Calculated properties

- ordered In$_{1.5}$Ga$_{1.5}$S$_{4}$ (Imm2), neutral sulfur vacancy defect (site 4 of 4), 28-atom cell: LDA (remark: doubtful: the average over energy may be far from the value at the Fermi level itself, and can even change the other way) DOS within ~0.4 eV of E$_{F}$ 0.215 states/eV per atom
- TiSi2 (C2/c), Mo substituting for Si (12-fold site), 1 in 20: SCAN+rVV10 DOS within ~0.4 eV of E$_{F}$ 0.357 states/eV per atom
- CaAuBi (R$\bar{3}$m): GGA-PBEsol DOS within ~0.4 eV of E$_{F}$ 0.208 states/eV per atom
- A15 V$_{3}$Pd, rhodium on the palladium site, 1 in 8: r²SCAN DOS within ~0.4 eV of E$_{F}$ 1.229 states/eV per atom
- Hf$_{4}$NiGe (I422), neutral germanium-on-nickel antisite, 24-atom cell: HSE DOS within ~0.4 eV of E$_{F}$ 0.655 states/eV per atom
- Mo$_{2}$VSnS$_{8}$ (Imm2): rVV10 DOS within ~0.4 eV of E$_{F}$ 0.275 states/eV per atom, spin polarization around the Fermi energy 25.06 %, maximum local spin moment 1.021 Bohr magnetons
- Fe4CoNi11 (P4/mmm): HSE DOS within ~0.4 eV of E$_{F}$ 0.208 states/eV per atom, spin polarization around the Fermi energy -13.93 %, maximum local spin moment 3.524 Bohr magnetons
- Mo4Ge3Si5 (P4mm): HSE DOS within ~0.4 eV of E$_{F}$ 0.071 states/eV per atom
- A15 Nb$_{3}$Si, germanium on the silicon site, 1 in 8: HSE12s DOS within ~0.4 eV of E$_{F}$ 0.874 states/eV per atom
- Y$_{3}$Ag$_{2}$Al (C2/m): HISS DOS within ~0.4 eV of E$_{F}$ 0.541 states/eV per atom
- In4GaAsSb4 (R3m): GGA-PBEsol DOS within ~0.4 eV of E$_{F}$ 0.068 states/eV per atom
- AuCu$_{5}$ (P$\bar{6}$2m), neutral copper vacancy defect (next to 2 Au and 10 Cu), 36-atom cell: AM05 DOS within ~0.4 eV of E$_{F}$ 0.305 states/eV per atom
- YbAu$_{4}$ (C2/m): r²SCAN (remark: doubtful: two programs disagree under PBEsol) DOS within ~0.4 eV of E$_{F}$ 3.075 states/eV per atom
- Zr$_{2}$CrIr$_{2}$CuAl$_{2}$ (P$\bar{4}$m2), platinum on the iridium site (site 2 of 2), 1 in 8: GGA-PBEsol DOS within ~0.4 eV of E$_{F}$ 0.512 states/eV per atom, spin polarization around the Fermi energy -23.59 %, total spin moment m$_{s}$ of the cell 5.49 Bohr magnetons, maximum local spin moment 2.281 Bohr magnetons
- CaLa$_{3}$Pt$_{2}$ (Pmc2$_{1}$), neutral lanthanum-on-calcium antisite, 24-atom cell: HSE DOS within ~0.4 eV of E$_{F}$ 0.774 states/eV per atom
- Mo3CP (Cmcm): HSE DOS within ~0.4 eV of E$_{F}$ 0.519 states/eV per atom
- In8GaSn6 (R-3): GGA-PBEsol DOS within ~0.4 eV of E$_{F}$ 0.463 states/eV per atom, C$_{11}$ 36.40 GPa, C$_{12}$ 32.00 GPa, C$_{13}$ 47.42 GPa, C$_{33}$ 57.78 GPa, C$_{44}$ 1.44 GPa
- Y$_{2}$Ru$_{3}$CoSi$_{4}$ (P$\bar{4}$m2), iridium on the cobalt site, 1 in 4: HSE DOS within ~0.4 eV of E$_{F}$ 0.320 states/eV per atom
- corundum-type vanadium(III) oxide, tin on the vanadium site, 1 in 16: r²SCAN+D3(BJ)-ATM DOS within ~0.4 eV of E$_{F}$ 0.428 states/eV per atom, spin polarization around the Fermi energy 99.50 %, total spin moment m$_{s}$ of the cell 31 Bohr magnetons, maximum local spin moment 1.725 Bohr magnetons
- Nb$_{3}$WAl$_{2}$C$_{2}$ (P3m1), neutral native tungsten interstitial, 32-atom cell: r²SCAN DOS within ~0.4 eV of E$_{F}$ 0.397 states/eV per atom
- MnAl (manganese aluminum) (P4/mmm), hafnium on the manganese site, 1 in 16: GGA-PBEsol DOS within ~0.4 eV of E$_{F}$ 0.624 states/eV per atom, spin polarization around the Fermi energy -29.63 %, total spin moment m$_{s}$ of the cell 33.62 Bohr magnetons, maximum local spin moment 2.548 Bohr magnetons
- Au (Im-3m), Nb substituting for Au, 1 in 32: HISS (remark: doubtful: a missing or small moment may come from starting with too little spin, or none) DOS within ~0.4 eV of E$_{F}$ 0.270 states/eV per atom
- TiPt$_{4}$S$_{3}$Se$_{7}$ (P3m1), neutral selenium-on-platinum antisite (site 1 of 4), 45-atom cell: N12 (remark: doubtful: the average over energy may be far from the value at the Fermi level itself, and can even change the other way) DOS within ~0.4 eV of E$_{F}$ 0.251 states/eV per atom
- HfTi$_{2}$V$_{2}$N$_{5}$ (I4/mmm): GGA-PBEsol DOS within ~0.4 eV of E$_{F}$ 0.570 states/eV per atom
- Zr$_{4}$IrPt$_{7}$Ag$_{4}$ (C2), far pair: HSEsol DOS within ~0.4 eV of E$_{F}$ 0.310 states/eV per atom
- TaS$_{2}$ (tantalum(IV) sulfide) (R$\bar{3}$m), gold on the tantalum site, 1 in 8: HSEsol DOS within ~0.4 eV of E$_{F}$ 0.385 states/eV per atom
- C15 ZrFe2 (Fd-3m): GGA-PBEsol DOS within ~0.4 eV of E$_{F}$ 0.972 states/eV per atom, spin polarization around the Fermi energy -17.69 %, maximum local spin moment 1.727 Bohr magnetons [lab value: ordered moment = 2.11 μB (single crystal, for Fe, 4.2 K, polarized and unpolarized neutron diffraction)]
- SrPtIn$_{4}$ (Cmcm): HSE DOS within ~0.4 eV of E$_{F}$ 0.323 states/eV per atom
- Mn$_{8}$N (Fm$\bar{3}$m): r²SCAN (remark: doubtful) DOS within ~0.4 eV of E$_{F}$ 0.769 states/eV per atom, spin polarization around the Fermi energy -24.51 %, maximum local spin moment 4.271 Bohr magnetons
- Ta$_{3}$Mo$_{3}$S$_{5}$NSe$_{6}$, nanosheet, close pair: r²SCAN (remark: doubtful: the cells may differ in a second way, such as a distortion that only some of them made, so their differences needn't come from the stated change) DOS within ~0.4 eV of E$_{F}$ 0.377 states/eV per atom
- In$_{2}$GaTe$_{2}$Se (C2), iodine on the selenium site, 1 in 5: GGA-PBEsol DOS within ~0.4 eV of E$_{F}$ 0.407 states/eV per atom
- Ca$_{2}$LaCu$_{4}$Ga$_{2}$ (C2/m): TM DOS within ~0.4 eV of E$_{F}$ 0.587 states/eV per atom